First-principles data

Compound, Space group, expt., Functional, Shear modulus μ [GPa], Young's modulus E [GPa]
Y₁₅C₁₉, No. 128, -, r²SCAN, 75.3, 186
Sc₂In, No. 194, -, r²SCAN, 43, 107
Mn₇GaN₂, No. 123, -, r²SCAN, 79, 194
CaZrP₂, No. 166, -, r²SCAN, 59, 144
Ca2IrGe2, C2/m, -, r²SCAN, 47, 116
CaSnF6, Fm-3m, -, r²SCAN, 25, 66
Ti₄MoCo, No. 38, -, r²SCAN, 64, 167
TlInS₂-III, -, -, r²SCAN, 25, 65
Ba₃As₂P, No. 189, -, r²SCAN+rVV10, 19, 49
hawleyite (CdS), -, "CdS (P63mc): Young's modulus 41 GPa (polycrystal, 298 K); CdS (hexagonal, P63mc): shear modulus 15 GPa (polycrystal, 293 K)", r²SCAN+rVV10, 16, 44
cubic perovskite BaZrO₃, -, "shear modulus 103 GPa, Young's modulus 243 GPa", r²SCAN, 101, 250
Pt₂CuAl, No. 123, -, r²SCAN, 92, 242